First-principles data

Zr2Te in #194 / r2SCAN meta-GGA / average volume per atom: 24.6 Å³/atom
LaYBiSe in Cm / r2SCAN+D3(BJ)-ATM / average volume per atom: 29.6 Å³/atom
Mo2Ag2Cu in #107, P = 8 GPa / DFT (PBEsol) / average volume per atom: 14.3 Å³/atom
In3SbSe2 in #71, P = 0.5 GPa / HSE12s / average volume per atom: 25.8 Å³/atom
CaNiSi2 in #160 / SevenNet-0 (machine-learned potential) / average volume per atom: 17.8 Å³/atom
Y2Ni2Ga in Immm, +1.5% biaxial strain in the (001) plane / r2SCAN+rVV10 / average volume per atom: 18.4 Å³/atom
spinel CuGa2O4 in Fd-3m / r2SCAN+D3(BJ) / average volume per atom: 10.2 Å³/atom
ω-niobium in #191, under uniaxial strain of -1.5% in the [1-100] direction / WC / average volume per atom: 17.8 Å³/atom; vs expt.: unstrained Nb (Im-3m): volume 17.98 Å³/atom (diffraction)